Computed values

c-boron nitride, (1 1 0)-oriented surface, slab thickness = 5.1 Å; HSE06@PBE; theoretical band gap 4.06 eV; vs experimental value: bulk BN (zincblende, F-43m): band gap 6.4 eV (300 K, indirect)
MoSeTe [P63mc, no. 186], 2D form, 1-layer; DFT (PBE) (remark: doubtful: it includes the strain energy of another functional's geometry); energy of formation -0.46 eV/atom
Li3Mg2 [P3m1, no. 156], Cu-on-Li substitution (site 2 of 6), on 1 of 24 sublattice sites; PET-MAD-S 1.6 (machine-learned potential); substitution energy 0.63 eV
lithium manganese dioxide [P2/c, no. 13]; DFT (PBEsol); theoretical widest gap near the Fermi level 1.060 eV; theoretical gap between filled and empty levels 1.060 eV
β-GaSe [P63/mmc], sheet, 2 layers; HSE06@PBE; theoretical smallest direct gap 2.395 eV; vs experimental value: bulk GaSe (P63/mmc): smallest direct gap 1.97 eV (powder, diffuse reflectance)
L12 TaCo3, (1 1 1)-oriented surface, slab thickness = 10.4 Å; RPBE; density of states within about 0.2 eV of the Fermi level 1.323 states/eV per atom
GeSi3 [P3m1, no. 156], neutral vacancy on the Ge sublattice (site 1 of 3), 48 atoms per supercell; AM05 (remark: doubtful); net spin moment of the cell 0.110 μB; largest spin moment on one atom 0.019 μB
seifertite (silicon dioxide); SevenNet-0+D3(BJ) (machine-learned potential); energy of formation -2.71 eV/atom; vs experimental value: SiO2 (α-quartz): formation enthalpy -910.7 kJ/mol (298 K, assessed for consistency with phase equilibria)
SnGeSe2 [P21/m, no. 11]; rev-vdW-DF2; theoretical smallest direct gap 0.768 eV
AuCuIn2 [P-3m1, no. 164], (10-10)-oriented surface, slab thickness = 7.3 Å; AM05 (remark: doubtful: it includes the strain energy of another functional's geometry); surface energy 0.94 J/m2
Al3P2As [Imm2, no. 44], (0 1 0)-oriented surface, slab thickness = 11.8 Å; WC; theoretical band gap 1.01 eV
high-pressure rhombohedral KO3Cl, (11-20)-oriented surface, slab thickness = 14.3 Å; SevenNet-0 (machine-learned potential); surface energy 0.12 J/m2
Li3N-type trisodium nitride, C-on-N substitution, on 1 of 8 sublattice sites; PBE+D3 (remark: doubtful: the cell isn't fully relaxed); density of states within about 0.4 eV of the Fermi level 0.248 states/eV per atom
Y2AlSi2 [C2/m, no. 12], neutral vacancy on the Al sublattice, relative to the pure elements, supercell of 35 atoms; DFT (PBE); defect formation energy 1.98 eV
GeHf2N4 [P21/m, no. 11]; PET-MAD-S 1.6+D3(BJ) (machine-learned potential); volume 14.5 Å³/atom
Na6SiTe [P-6m2, no. 187], (11-20)-oriented surface, slab thickness = 5.3 Å; PET-OMat-S (machine-learned potential); surface energy 0.19 J/m2
HfTaC2 [R-3m, no. 166], neutral vacancy on the Ta sublattice, relative to the pure elements, supercell of 32 atoms; PET-OMAD-S (machine-learned potential); defect formation energy 6.14 eV
Sc2AlIn3N6 [C2/m, no. 12]; PET-MAD-S 1.6 (machine-learned potential); bulk modulus 207 GPa
H4AsF [P63mc, no. 186], Se-on-F substitution, on 1 of 6 sublattice sites; RPBE; net spin moment of the cell 1 μB; largest spin moment on one atom 0.531 μB
rutile-type zirconium oxide [P42/mnm, no. 136], (0 0 1)-oriented surface, slab thickness = 6.5 Å; SevenNet-l3i5 (machine-learned potential); surface energy 1.28 J/m2; vs experimental value: ZrO2 (monoclinic, P21/c): mean surface energy 3.4 J/m² (surface enthalpy, anhydrous surface, averaged over facets, calorimetry on nanoparticles)
Hf4PdCd [C2/m, no. 12]; PET-MAD-S 1.6 (machine-learned potential); bulk modulus 111 GPa
alpha-elemental iron, (0 0 1)-oriented surface, slab thickness = 12.9 Å; EAM (force field); surface energy 2.46 J/m2; vs experimental value: Fe (Im-3m): mean surface energy 2.1 J/m² (generally measured just below the melting point)
corundum-type indium sesquioxide [R-3c, no. 167], (0001)-oriented surface, slab thickness = 7.4 Å; rev-vdW-DF2 (remark: doubtful: it includes the strain energy of another functional's geometry); surface energy 1.24 J/m2
TiGe2O6 [C2/c, no. 15], (0 0 1)-oriented surface, slab thickness = 7.9 Å; hybrid DFT (HSE06); theoretical smallest direct gap 0.475 eV
Zr2N [P42/mnm], neutral O interstitial, 24-atom cell, Zr-rich; TPSS (remark: doubtful: it includes the strain energy of another functional's geometry); defect formation energy -4.58 eV
1T-TaS2 [P-3m1], Sc substituting for Ta, 11.1% Sc; PBE+D3(BJ); density of states within about 0.4 eV of the Fermi level 0.408 states/eV per atom
AsNbS4 [Cm, no. 8]; r2SCAN+rVV10; density of states within about 0.2 eV of the Fermi level 0.126 states/eV per atom
CsGaS2-mC16, (0 0 1)-oriented surface, slab thickness = 11.0 Å; PBE+D3; electron affinity 2.48 eV
beta-Sn3N4 [P63/m], (0001) surface, 3.4 Å film; DFT (LDA); theoretical smallest direct gap 1.298 eV; vs experimental value: bulk Sn3N4 (γ, spinel, Fd-3m): band gap 1.6 eV (direct, approximate)
InGaAs2 [P3m1], (11-20) surface, 8.4 Å film; PBE+D3; electron affinity 3.99 eV
Ga4AlAs4Sb [Imm2, no. 44], (1 0 0)-oriented surface, slab thickness = 6.2 Å; DFT (PBE) (remark: doubtful); work function 4.71 eV
trigonal elemental selenium, substitutional P, with 5.56% phosphorus; LAK; theoretical widest gap near the Fermi level 0.632 eV; theoretical gap between filled and empty levels 0.000 eV; vs experimental value: undoped Se (P3121): band gap 1.8 eV (298 K)